AlInNi₈Sc₂ in Immm; WC (remark: doubtful: it includes the strain energy of another functional's geometry); ΔH_mix relative to ScNi₄Al (Cmmm) and ScNi₄In (Cmmm): 1.080 meV atom⁻¹
MoAlSi in Fdd2; PET-OMAD-S (machine-learned potential) (remark: without LO-TO splitting); maximum zone-center phonon frequency (no LO-TO splitting): 421 cm^-1
LiNbO₂ in P6₃/mmc, (101̄0)-plane biaxial strain: +1%; DFT-PBEsol; static dielectric constant κ: 15.6
Mg3ZnO4 in Pm-3m, -1.5% uniaxial strain along [111]; WC; average volume per atom: 9.5 Å³ per atom
tetragonal O₃PbTi in P4mm; DFT (r2SCAN); computed electronic band gap: 2.15 eV
Au₂BiIn₂Sb in P4̄m2, (001)-plane biaxial strain: +3%, cell clamped out of plane; hybrid DFT (HSE06); lowest ω_opt(Γ) (< 0 if imaginary): 37.14 cm^-1
TaW in Cmmm; PET-OMAD-S (machine-learned potential); bulk modulus B: 232 GPa
PdPt3Ag2Ga2 in I4mm; SevenNet-l3i5 (machine-learned potential); enthalpy of formation: -0.42 eV per atom
Pd in Fm3̄m, (110)-plane biaxial strain: -1.6%; hybrid DFT (HSE06); average volume per atom: 14.8 Å³ per atom; vs lab value: unstrained Pd (Fm-3m): volume = 14.71 Å³/atom (diffraction)
AsBaO₆Pd in P312; r2SCAN+rVV10; enthalpy of formation: -1.48 eV per atom
Al₂MgPdPt₂Zr₃ in Amm2; hybrid DFT (HSE06); average volume per atom: 18.0 Å³ per atom
BaIPb in R3̄m, +1% [112̄0] uniaxial strain; rVV10; ΔE vs. the undeformed cell: 0.265 meV atom⁻¹; σ_uniaxial (tensile > 0): 0.192 GPa